Calculated properties

- Ta4SiC (P2/m): rev-vdW-DF2 theoretical band gap 0.00 eV
- Sr2Fe2OSe2F2 (I4/mmm), at 8 GPa: MACE-MPA-0 (machine-learned potential) volume 16.7 Å³/atom
- cubic AlIrMgTi (F-43m): PBEsol+DMFT largest lasting moment of a d shell in the paramagnet 0.051 μB, largest instantaneous moment of a d shell 1.636 μB
- B2AlInPAs3 (Cm): AFQMC cohesive energy 3.867 eV/atom
- Hf2PtNiGe2 (R3m): MACE-MPA-0 (machine-learned potential) formation energy -0.83 eV/atom
- tetragonal InLi3Mn4Sn4 (I4mm): r2SCAN meta-GGA density 5.405 g/cm³, mean distance to the nearest neighbour 2.811 Å, lattice constant a 6.120 Å, lattice constant c 13.62 Å, mean distance from In to its 9 nearest neighbours 3.063 Å, mean distance from Li to its 9 nearest neighbours 3.055 Å
- monoclinic F4Na2O2W (C2/m): r2SCAN meta-GGA mean distance from the Na site to its 12 nearest neighbours 2.889 Å
- orthorhombic Ca2InNi2 (Immm): BEEF-vdW density of states within about 0.2 eV of the Fermi level 0.753 states/eV per atom
- Ti3Ni2PdGe3 (Amm2): PET-OMat-S (machine-learned potential) bulk modulus 152 GPa
- orthorhombic Al6Ga3Hf2Zr (Fmmm), under biaxial strain of +1.6% in the (001) plane, other dimensions fixed: r2SCAN meta-GGA (remark: without LO-TO splitting) highest zone-center phonon frequency 315 cm-1
- monoclinic AgC6Cu2K3 (C2/m): r2SCAN+D4 formation energy 0.26 eV/atom
- InGaBP3 (P63mc): HSE06 hybrid DFT theoretical smallest direct gap 0.678 eV
- YCo2B2 (I4/mmm): DFT (PBEsol) volume 11.4 Å³/atom; vs expt.: volume = 11.84 Å³/atom (diffraction)
- wurtzite magnesium sulfide (P6_3mc): HSE06 hybrid DFT theoretical band gap 4.57 eV
- Ga2Al4PNAs4 (Cm): DFT (PBEsol) volume 19.9 Å³/atom
- Ti6Au4InPb (I4/mmm): DFT (PBEsol) formation energy -0.29 eV/atom
- cubic Cu3O4Zn (P-43m): MS-B86bl theoretical band gap 0.00 eV
- Cu2Sb-type MnAlGe (P4/nmm): DFT (PBEsol) net magnetic moment 0.59 μB/atom; vs expt.: saturation moment per atom = 0.567 μB (Cu2Sb type)
- trigonal ordered Mg0.5Hg0.25Zn0.25Se (P3m1): PET-OMat-S (machine-learned potential) formation energy -0.83 eV/atom
- tetragonal Y2Zn (I4/mcm): MACE-MPA-0 (machine-learned potential) shear modulus (Hill average) 15.14 GPa, Young's modulus (Hill average) 40.69 GPa, elastic constant C11 59.88 GPa, elastic constant C12 49.13 GPa, elastic constant C13 30.38 GPa, elastic constant C33 55.60 GPa
- tetragonal ordered Cs0.5Rb0.5K2TeH (I4/mmm), uniaxial [110] strain of -1.5%: r2SCAN meta-GGA energy relative to the unstrained cell 0.682 meV/atom, uniaxial stress, positive in tension -0.439 GPa
- Ru2Ga3 (I4/mmm), on the lattice of Ru2Al3: DFT-LDA density of states within about 0.2 eV of the Fermi level 0.450 states/eV per atom
- triclinic ordered Cs0.25K0.75HO (P1): DFT (PBEsol) (remark: doubtful: it relaxed to a cell whose proportions differ from the given one's by over 8%) mean electronic relative permittivity 2.717, long-wavelength refractive index (mean over directions) 1.648
- CuAl2-type CuIn2 (I4/mcm): DFT (PBEsol) density 8.476 g/cm³, mean distance to the nearest neighbour 2.752 Å, lattice constant a 6.569 Å, lattice constant c 5.324 Å, mean distance from the Cu site to its 10 nearest neighbours 2.770 Å
- SrCd4 (I4/mmm), on the lattice of SrIn4: HSE06 hybrid DFT density of states within about 0.2 eV of the Fermi level 0.508 states/eV per atom
- tetragonal Mo8W (I4/mmm), +2.4% (100) biaxial strain: EAM (force field) volume 16.2 Å³/atom
- cubic PdRuZn2 (Fm-3m): r2SCAN meta-GGA phonon-limited resistivity at 300 K 5.9 μΩ cm
- zinc selenide (ZnSe), uniaxial [001] strain of -3%: PET-OMat-S (machine-learned potential) energy relative to the unstrained cell 2.903 meV/atom, uniaxial stress, positive in tension -1.293 GPa
- rhombohedral BGa2InP4 (R3m): r2SCAN meta-GGA lowest optical phonon at the zone centre (negative if imaginary) 53.97 cm⁻¹
- HfTiAg (P4/nmm): HSE06 hybrid DFT density of states within about 0.2 eV of the Fermi level 0.461 states/eV per atom
- orthorhombic CdPSbSi (I2_12_12_1): MACE-MPA-0 (machine-learned potential) (remark: without LO-TO splitting) highest zone-center phonon frequency 352 cm-1
- CsRb3Se2 (P-4m2): SevenNet-l3i5+D3(BJ) (machine-learned potential) lowest optical phonon at the zone centre (negative if imaginary) 41.17 cm⁻¹